When 10H-silicon carbide (P3m1, #156) (P = 10 GPa) is calculated with PBE0@PBE, the calculated energy band gap is 3.59 eV. Experimentally, SiC (3C) at ambient pressure has a band gap of 2.3 eV (indirect; same value listed for 0 K and room temperature). When Pb4HgS5 (I-4m2, #119) is calculated with MACE-MPA-0 (machine-learned potential) (remark: without LO-TO splitting), the highest phonon wavenumber at q = 0 (without LO–TO splitting) is 214 cm⁻¹. We ran PBE+D3 on CaCu2O2 (I41/amd, #141) and found that its calculated energy band gap is 1.40 eV. When NbWMoS6 (Cm) (+2% biaxial strain in the (100) plane) is calculated with PBE+D3(BJ), the calculated energy band gap is 0.00 eV. We ran DFT-PBEsol on YNbO4 (yttrium niobate) (P-4m2, #115) (P = 5 GPa) and found that its volume is 10.9 Å3/atom. Experimentally, YNbO4 (C2/c) at ambient pressure has a volume of 12.36 Å³/atom (diffraction). When an isolated sheet of GeSb2Te4 (GST124) (-1% uniaxial strain along the shortest lattice vector) is calculated with DFT-PBE, the calculated Eg (direct) is 0.877 eV. When rock-salt zinc(II) oxide (Fm-3m, #225) is calculated with PBEsol+D3(BJ), the total energy with respect to the P42/mnm structure is 22.46 meV/atom. When Tl2InSbS4 (P-42m) is calculated with DFT-PBE, the reciprocal of the direction-averaged inverse hole effective mass is 0.647 m_e and the energy relative to the ordered I-42m structure is 0.397 meV/atom. When Cs2TeBr6 (Fm-3m) (on the lattice of Cs2TeI6) is calculated with DFT-HSE06, the calculated Eg (direct) is 3.188 eV. When PbIn2ZrO6 (R32, #155) is calculated with DFT-PBE, the ΔHf is -1.77 eV/atom. We ran DFT-HSE06 on an isolated sheet of ZrS2 (zirconium(IV) sulfide) (-1.5% uniaxial strain along the shortest lattice vector) and found that its calculated energy band gap is 1.67 eV. We ran DFT-PBEsol on MgNiO2 (R-3m, #166) (+2.4% equibiaxial strain in (0001), other strain components zero) (remark: doubtful) and found that its reciprocal of the direction-averaged inverse hole effective mass is 4.180 m_e. When Fe3Co2Ni (P4/mmm) is calculated with DFT-PBEsol, the length of lattice vector a is 2.851 angstrom, the lattice parameter c is 8.197 angstrom, the mass density is 8.579 g/cm^3, the mean nearest-neighbour (NN) spacing is 2.430 angstrom, the distance from cobalt to the closest atom in its first coordination shell is 2.426 angstrom and the longest Co–neighbour distance in the first coordination sphere is 2.851 angstrom. When VWS2Se2 (P-6m2, #187) is calculated with DFT (LDA), the net magnetic moment μ is 0.00 μB per atom. We ran DFT-PBEsol on In4P3As (Cm, #8) and found that its calculated Eg (direct) is 0.282 eV. When Sc2GaN3 (Immm, #71) (+2.4% uniaxial deformation along [100]) is calculated with DFT-PBEsol, the total energy per atom referenced to zero strain is 7.024 meV/atom and the uniaxial normal stress (compression negative) is 8.780 GPa. When AgAuV2O4 (Ama2, #40) is calculated with PBE+U, the length of lattice vector a is 24.95 angstrom, the b is 5.338 angstrom and the lattice parameter c is 3.122 angstrom. When BaBiO2Cl (Cmcm, #63) (biaxially strained by -1% in the (001) plane) is calculated with PBE+D4 (remark: doubtful), the me* is 0.73 m_e. We ran DFT-PBE on Cr3GeO8 (Pmmm, #47) and found that its mass density is 5.087 g/cm^3, its mean nearest-neighbour (NN) spacing is 1.907 angstrom, its length of lattice vector a is 2.913 angstrom, its b is 6.318 angstrom, its lattice parameter c is 6.325 angstrom and its mean Ge-site bond distance (CN = 6) is 1.913 angstrom. We ran DFT-PBEsol on Bi2O2Te (bismuth oxytelluride) (I4/mmm, #139) (lattice parameters set to Bi2O2Se values) and found that its Hill-averaged shear modulus GH is 53.11 GPa, its Hill Young's modulus EH is 138.7 GPa, its elastic constant C11 is 191.3 GPa, its elastic constant C12 is 117.1 GPa, its elastic constant C13 is 83.25 GPa and its elastic constant C33 is 144.0 GPa. We ran PBE+U on SrCaHf2O6 (Imm2, #44) and found that its incompressibility is 157 GPa. When CaF2-type nickel disilicide (P = 6 GPa) is calculated with GFN1-xTB (tight binding), the volume is 14.2 Å3/atom. As measured, NiSi2 (Fm-3m) at ambient pressure has a volume of 13.17 Å³/atom (diffraction). When zinc-blende SiGe is calculated with PBE0@PBE, the calculated energy band gap is 1.69 eV. Experiment gives Si0.5Ge0.5 (alloy, amorphous) an optical gap of 1.45 eV (film, hydrogenated a-Si,Ge:H, about 50 at.% Ge, glow discharge, Tauc plot). We ran HSE06@PBE on AgGaO2 (silver gallium oxide) (P63/mmc, #194) (lattice parameters set to AgAlO2 values) and found that its calculated energy band gap is 2.19 eV. Measurements on unstrained AgGaO2 (R-3m) find an optical gap of 2.4 eV (powder, optical onset). We ran WC on Pb3STe2 (P-3m1, #164) and found that its elastic constant C33 is 69.73 GPa, its elastic constant C44 is 47.67 GPa, its Poisson's ratio (Voigt–Reuss–Hill average) is 0.262, its speed of sound (longitudinal, polycrystalline) is 3.308 km/s, its isotropic aggregate VS is 1.878 km/s and its elastic Debye temperature θD is 197.7 K. We ran rVV10 on TaNbS4 (P-6m2, #187) (biaxially strained by +0.8% in the (0001) plane) (remark: without LO-TO splitting) and found that its highest phonon wavenumber at q = 0 (without LO–TO splitting) is 378 cm⁻¹. We ran DFT-PBEsol on Au4GeSiSb4 (Amm2, #38) and found that its ΔHf is 0.14 eV/atom. We ran PET-MAD-S 1.6 (machine-learned potential) on C11b tungsten disilicide (-3.6% uniaxial deformation along [001]) and found that its lowest optical phonon frequency at Γ (imaginary shown as negative) is 269.2 cm⁻¹. We ran DFT-r2SCAN on Sr2ZrTiO6 (P4/mmm, #123) and found that its volume is 13.2 Å3/atom. We ran DFT-PBE on Suzuki-type Li6MgBr8 and found that its ΔHf is -1.68 eV/atom. When In3GaAsSb3 (Amm2, #38) is calculated with PET-MAD-S 1.6 (machine-learned potential), the ΔHf is -0.26 eV/atom. When In4TeSeS2 (P3m1, #156) is calculated with PBE+D3(BJ), the Hill-averaged shear modulus GH is 14.87 GPa, the Hill Young's modulus EH is 37.90 GPa, the elastic constant C11 is 62.82 GPa, the elastic constant C12 is 20.66 GPa and the elastic constant C13 is 14.44 GPa.